First-principles data

We ran r2SCAN+D3(BJ) on Sn₂S₃Se in Cm and found that its length of lattice vector a is 13.65 Å, its b is 3.702 Å, its c lattice constant is 6.404 Å and its ∠(a, c) of the conventional cell is 117.9 deg.
When Ca on the Ga site (Ca_Ga) in B1 gallium(III) nitride (1 in 16) is calculated with DFT-r2SCAN, the length of lattice vector a is 4.261 Å, the average distance from the dopant site to its 6 nearest neighbors is 2.284 Å and the volume change per atom is 3.154 %.
We ran DFT-r2SCAN on Al on the Fe site (Al_Fe) (next to 8 Co and 6 Fe) in Fe₆Co₅Pt in P3̄m1 (1 in 18) and found that its length of lattice vector a is 4.078 Å, its c lattice constant is 9.977 Å, its average distance from the dopant site to its 14 nearest neighbors is 2.657 Å and its volume change per atom is 0.235 %.
When ZrSnS2Se2 in Pmn21 is calculated with rVV10, the length of lattice vector a is 3.784 Å, the b is 6.758 Å, the c lattice constant is 11.91 Å, the calculated density is 4.710 g cm⁻³, the average nearest-neighbor distance is 2.648 Å and the mean layer spacing is 5.957 Å.
When Sr₅CaO₆ in C2/m is calculated with DFT-HSE06, the length of lattice vector a is 6.245 Å, the b is 10.82 Å and the c lattice constant is 6.240 Å.
When CoNiSi in Pnma is calculated with DFT-r2SCAN, the length of lattice vector a is 4.924 Å, the b is 3.650 Å and the c lattice constant is 6.988 Å. In the lab, CoNiSi (Pnma) shows a = 4.964 Å (powder, Guinier X-ray diffraction, on the paper's own axes).
We ran DFT-r2SCAN on Pt₄AuSn in P2₁/m and found that its length of lattice vector a is 4.846 Å, its b is 5.808 Å and its c lattice constant is 6.984 Å.
We ran r2SCAN+rVV10 on SnGe₃Se₃Te in Pm and found that its length of lattice vector a is 4.726 Å, its b is 3.949 Å, its c lattice constant is 11.12 Å and its ∠(a, c) of the conventional cell is 90.54 deg.
When Zn on the Ge site (Zn_Ge) (6-fold site) in Ca₃Mg₄Ge₄ in C2/m (1 in 12) is calculated with DFT-r2SCAN, the length of lattice vector a is 8.637 Å, the b is 14.93 Å, the c lattice constant is 4.485 Å, the average distance from the dopant site to its 6 nearest neighbors is 2.719 Å and the volume change per atom is 0.396 %.
We ran DFT-r2SCAN on In substituting for Sr in tetragonal SrTiO3 in I4/mcm (1 in 8) (remark: doubtful: the cell's symmetry or starting geometry may have kept it from a lower structure) and found that its length of lattice vector a is 5.504 Å, its c lattice constant is 7.793 Å, its average distance from the dopant site to its 12 nearest neighbors is 2.700 Å and its volume change per atom is -0.957 %.
When Fe3Ga2 in R-3m is calculated with DFT-PBEsol, the length of lattice vector a is 4.040 Å, the c lattice constant is 12.77 Å, the calculated density is 8.472 g cm⁻³, the average nearest-neighbor distance is 2.444 Å and the smallest interatomic separation is 2.414 Å.
When C substituting for Ga in TlSe-type InGaTe2 in I4/mcm (1 in 8) is calculated with DFT-r2SCAN, the length of lattice vector a is 8.555 Å, the c lattice constant is 6.685 Å, the average distance from the dopant site to its 4 nearest neighbors is 2.267 Å and the volume change per atom is -1.230 %.